Calculated properties

ordered In0.25Ga0.75N (#115) / PBE0 / theoretical E_g: 2.78 eV [measured: In0.25Ga0.75N (alloy, wurtzite, P63mc): band gap = 2.71 eV (film, spectroscopic ellipsometry)]
h-scandium nitride, initial structure: wurtzite / GGA-PBE / theoretical E_g: 0.44 eV [measured: ScN (Fm-3m): band gap = 0.9 eV]
Al3PAs2 (#44), -1% [010] uniaxial strain / LDA / theoretical E_g: 1.38 eV
TiCo2PdSi8 (#123) / LDA / theoretical E_g: 0.00 eV
Cu2GaAlO4 (#164), +3% (0001) biaxial strain, out-of-plane dimension fixed / PBE0 / theoretical E_g: 3.17 eV [measured: unstrained CuAl0.5Ga0.5O2 (alloy, R-3m): band gap = 2.84 eV (optical absorption)]
Sc4In3N7 (#12) / HSE06 / theoretical E_g: 1.97 eV
InSe, sheet / HSE06@PBE / theoretical E_g: 2.40 eV
In2Ga2Se3Te (#8) / HSE06@PBE / theoretical E_g: 0.88 eV
TiReS2Te2 (#187), P = 1 GPa / r²SCAN / theoretical E_g: 0.00 eV
tin disulfide, sheet / GGA-PBEsol / theoretical E_g: 1.50 eV
Sc3InAl2N6 (#8), biaxially strained by -0.75% in the (001) plane / LDA / theoretical E_g: 1.06 eV
tin nitride (#220) / HSE06@PBE / theoretical E_g: 1.05 eV [measured: Sn3N4 (γ, spinel, Fd-3m): band gap = 1.55 eV]
TiTa (#65) / LDA+SOC / theoretical E_g: 0.00 eV
Ti2SiGe3 (C2), +0.5% uniaxial strain along [001] / SCAN / theoretical E_g: 0.00 eV
AgNbS3 (R3c) / HSE06@PBE / theoretical E_g: 1.02 eV
SnSiC2 (P63mc) / HSE06@PBE / theoretical E_g: 2.44 eV